Calculated properties

| Crystal | Space group | Case | Functional | Remark | Result | expt. |
|---|---|---|---|---|---|---|
| ZnCo2In | P4/mmm | - | HSEsol | without LO-TO splitting | highest optical phonon frequency at Γ 292 cm-1 | - |
| Rb2Li2SiO4 | C2/m, #12 | - | DFT-PBEsol | - | shear sound speed (polycrystalline) 2.903 km/s; elastic Debye temperature θ_D 425.9 K | - |
| Ag2Bi2SeSF4 | Amm2, #38 | - | WC | doubtful: it includes the strain energy of another functional's geometry | formation energy per atom -1.26 eV per atom | - |
| RuIn3 | P42/mnm | +1.6% uniaxial strain along [110] | DFT-r2SCAN | without LO-TO splitting | highest optical phonon frequency at Γ 245 cm-1 | - |
| Ba2BiSbO6 | R-3, #148 | -1% biaxial strain in the (0001) plane | DFT-PBEsol | - | cell volume per atom 15.4 Å3/atom | unstrained Ba2BiSbO6 (R-3): volume 15.66 Å³/atom (diffraction) |
| CdZn4O5 | R3m | +3% biaxial strain in the (0001) plane | DD-r²SCANH | - | theoretical band-gap energy 2.25 eV | - |
| YFCl2 | P63/mmc, #194 | - | B3PW91 | - | theoretical band-gap energy 6.26 eV | - |
| Nb2Ni | I4/mcm | +0.8% biaxial strain in the (100) plane | DFT-r2SCAN | without LO-TO splitting | highest optical phonon frequency at Γ 306 cm-1 | - |